DFT results

## CaBi2S2O2 (Cm)
r2SCAN meta-GGA results
formation enthalpy: -1.31 eV atom⁻¹

## SnMoS4 (Cm)
HSE06 hybrid DFT results
computed band gap: 0.00 eV

## BeTe (F-43m)
r2SCAN+D3(BJ) results
⟨ε∞⟩: 6.917
long-wavelength index of refraction (isotropic average): 2.630
optical anisotropy Δn (ne − no): 0.000
observed: electronic permittivity = 6.9, refractive index = 2.65 (at 589 nm)

## Ag2ZnSiS4 (Pc)
GGA-PBEsol results
mean atomic volume: 20.2 Å3/atom

## Li3SbS3Te (R3m, rhombohedral)
DFT-LDA results
electron band mass: 0.48 m₀

## Nb2W2CN3 (Pmm2, orthorhombic)
r2SCAN meta-GGA results
mean atomic volume: 10.6 Å3/atom

## LuScO2BrCl (Pmm2, orthorhombic)
rVV10 results
bulk modulus K: 38 GPa

## KAuTe (P6_3/mmc, hexagonal)
PBEsol0 results
remark: doubtful
computed Eg (direct): 0.510 eV

## OsTeSe (Pmn2_1, orthorhombic), in the unit cell of FeTeSe
r2SCAN meta-GGA results
average distance from each atom to its closest neighbor: 2.456 Å
avg. NN distance at the Os site (6 neighbors): 2.483 Å

## L21 MnCo2Ge, P = 7.5 GPa
r2SCAN meta-GGA results
lowest ω_opt(Γ) (< 0 if imaginary): 237.9 1/cm

## HfTi3Si2C6 (P3m1, trigonal), biaxially strained by -1.5% in the (0001) plane
r2SCAN-L results
computed band gap: 0.72 eV

## InAl4P3As2 (Imm2, orthorhombic), biaxially strained by -1.2% in the (001) plane
GFN1-xTB (tight binding) results
mean atomic volume: 22.0 Å3/atom

## Ge4SSeTe2 (R3m, rhombohedral), biaxially strained by -1.5% in the (0001) plane
EV93 results
computed band gap: 0.27 eV

## LiNi2IO6 (R3)
GGA-PBEsol results
bulk modulus K: 133 GPa

## FeInF6 (R-3)
r2SCAN+rVV10 results
remark: not the ground state
maximum spin magnetic moment on a single atom: 4.189 μB

## FePtCu2 (P4mm), on the lattice of FeNiCu2
GGA-PBEsol results
DOS within ~0.2 eV of EF: 0.617 states/eV per atom
average electron speed at the Fermi level: 4.644 10⁵ m/s
spin polarisation near the Fermi level: -26.25 %
maximum spin magnetic moment on a single atom: 2.379 μB

## SrLaPt2Ge6 (Amm2, orthorhombic)
PET-OMat-S (machine-learned potential) results
mean atomic volume: 20.9 Å3/atom

## TiPdPtGa (F-43m, cubic)
RPA@PBEsol results
remark: doubtful: it includes the strain energy of another functional's geometry
formation enthalpy: -0.78 eV atom⁻¹

## Ba2Ga2TaNbO10 (P-1, triclinic), biaxially strained by +2.4% in the (001) plane
PET-OMAD-S (machine-learned potential) results
strain energy: 7.400 meV per atom
average of the two in-plane principal stresses (tension taken as positive): 3.553 GPa

## B11 TiAu
r2SCAN+rVV10 results
remark: doubtful: it includes the strain energy of another functional's geometry
formation enthalpy: -0.48 eV atom⁻¹

## TiTa2V3N6 (P3m1, trigonal)
PET-OMat-S (machine-learned potential) results
G_VRH: 224.3 GPa
Young's modulus (Voigt–Reuss–Hill average): 545.6 GPa
C11: 618.4 GPa
C12: 151.6 GPa
C13: 145.8 GPa
C33: 769.7 GPa

## SrB2PtO6 (R-3), at 6 GPa
GGA-PBEsol results
mean atomic volume: 10.9 Å3/atom

## Cd5S3Te2 (I-4m2, tetragonal), ε_[001] = -2.25%, uniaxial
GGA-PBEsol results
lowest ω_opt(Γ) (< 0 if imaginary): 27.19 1/cm

## RuRhPtAl3 (Amm2, orthorhombic)
GGA-PBEsol results
bulk modulus K: 215 GPa